DFT (r2SCAN) predicts that SrRu2Si2 in I4/mmm (spin polarisation off) has a bulk modulus B of 79 GPa. DFT (r2SCAN) gives Gd2CoGe2 in C2/m a bulk modulus B of 86 GPa. DFT (r2SCAN) gives C15 NaPt2 a bulk modulus B of 140 GPa. r²SCAN+rVV10 gives Nd3Zn3Ge4 in I-43d a bulk modulus B of 76 GPa. DFT (r2SCAN) gives InAlCm2O6 in P2_1/c a bulk modulus B of 184 GPa. DFT (r2SCAN) predicts that ordered W0.5Mo1.5B in Fmm2 has a bulk modulus B of 314 GPa. DFT-PBE gives V2MoN3 in P6_3/mmc a bulk modulus B of 340 GPa. r²SCAN+rVV10 gives lithium tetrachloroaluminate in P2_1/c a bulk modulus B of 15 GPa. DFT-PBE predicts that Ti5SnS4 in P-6m2 (spin polarisation off) has a bulk modulus B of 128 GPa. r²SCAN+rVV10 predicts that magnesium oxide has a bulk modulus B of 170 GPa. Experimentally, it has a bulk modulus of 162 GPa (periclase, 298 K). DFT (r2SCAN) gives scheelite-type yttrium arsenate in I4_1/a a bulk modulus B of 159 GPa. Experiment gives it a bulk modulus of 149 GPa (powder, 295 K, synchrotron XRD in a diamond-anvil cell). r²SCAN+rVV10 gives TlPrHgTe3 in P63mc a bulk modulus B of 36 GPa. DFT (r2SCAN) predicts that YbGa2 in P6_3/mmc has a bulk modulus B of 65 GPa. r²SCAN+U predicts that tetrauranium nonaoxide in Pm-3m has a bulk modulus B of 232 GPa. DFT (r2SCAN) gives VReRuGe in F-43m a bulk modulus B of 279 GPa. DFT (r2SCAN) gives C14 Laves phase UNi2 a bulk modulus B of 153 GPa. r²SCAN+rVV10 predicts that Rb3PbCr2O4 in P1 has a bulk modulus B of 28 GPa. DFT (r2SCAN) predicts that GdAu2 in Imma has a bulk modulus B of 100 GPa. DFT (r2SCAN) gives EuBeGe in P6_3/mmc a bulk modulus B of 64 GPa. r²SCAN+rVV10 predicts that indium triphosphide in R-3m has a bulk modulus B of 63 GPa. DFT (r2SCAN) predicts that LiTaFe2H6 in Fm-3m has a bulk modulus B of 141 GPa. DFT-PBE gives Y2Ir2In in P4/mbm a bulk modulus B of 105 GPa. DFT (r2SCAN) predicts that EuPdPt in Imma has a bulk modulus B of 124 GPa. DFT (r2SCAN) predicts that PtAuSn3Sb3 in P-1 has a bulk modulus B of 78 GPa. DFT-PBE predicts that YBeBN in P4/nmm has a bulk modulus B of 156 GPa. r²SCAN+rVV10 gives K2PtBi2 in Cmcm a bulk modulus B of 19 GPa. DFT (r2SCAN) predicts that Os3Al4Si in P4/mmm has a bulk modulus B of 226 GPa. DFT-PBE predicts that SmTiSi in P4/nmm has a bulk modulus B of 82 GPa. r²SCAN+U gives Ba2MgMoO6 in Fm-3m a bulk modulus B of 134 GPa. DFT (r2SCAN) gives Nb4CP3 in P6_3/mmc a bulk modulus B of 211 GPa. r²SCAN+rVV10 predicts that RbNaSb2O6 in P-31m has a bulk modulus B of 57 GPa. DFT (r2SCAN) gives MgCoGe in P4/nmm (spin polarisation off) a bulk modulus B of 104 GPa.